- Mg4Se5Zn (100) (I-4m2), 8.3 Å thick film: hybrid DFT (HSE06) ionization energy 6.75 eV
- Cd5S2Se3 (C2), (100) surface, 18.9 Å film: r²SCAN+rVV10 ionization energy 6.00 eV
- MnO4Ti (001) (P2/c), 7.3 Å thick film: HISS (remark: not the ground state) ionization energy 8.54 eV
- BaGaLiP2 (100) (C2/m), 21.6 Å thick film: DFT (PBEsol) ionization energy 3.30 eV
- Rb2OsCl4Br2 (I4/mmm), (101) surface, 11.6 Å film: DFT (r2SCAN) ionization energy 5.17 eV
- Ba2CaF6 (Immm), (010) surface, 5.9 Å film: HISS ionization energy 10.14 eV
- CdS3Sn2 (Imm2), two-dimensional (2D) nanosheet, 2-layer stack: DFT (LDA) ionization energy 4.64 eV
- SrZn2P2 (P-3m1), (11-20) surface, 8.1 Å film: hybrid DFT (HSE06) ionization energy 4.27 eV; vs observed: SrZn2P2 (P-3m1): ionisation energy 5 eV (powder, photoelectron yield spectroscopy)
- C2ScSe2Y3 (11-20) (P3m1), 3.7 Å thick film: hybrid DFT (HSE06) ionization energy 4.00 eV
- SiO2, (10-11) film, about 14 Å thick, with Se for the outermost O: DFT (r2SCAN) ionization energy 6.32 eV
- AsIn2P (100) (Pca21), 10.9 Å thick film: r²SCAN+SOC ionization energy 5.14 eV
- LuO2Rb (11-20) (P63/mmc), 5.1 Å thick film: hybrid DFT (HSE06) ionization energy 3.57 eV